* NaSnN (P6₃mc): r2SCAN+rVV10 atomic volume 17.4 Å3/atom; vs experimental value: volume 17.44 Å³/atom (220 K, diffraction)
* ThAs₃N (P2₁/m): r2SCAN+rVV10 density ρ 7.07 g/cm^3, ΔE vs. competing phases 78 meV atom⁻¹, crystal binding energy relative to isolated atoms 4.93 eV atom⁻¹, DOS at the Fermi level 0.03 per eV per atom
* Lu₂SeS₂ (R3̄m): rev-vdW-DF2 total magnetic moment per atom 0.00 Bohr magnetons per atom
* Ba8Bi3AsSe2 (C2), neutral Se vacancy: r2SCAN net moment change per monovacancy (ΔM_vac) 0.00 μ_B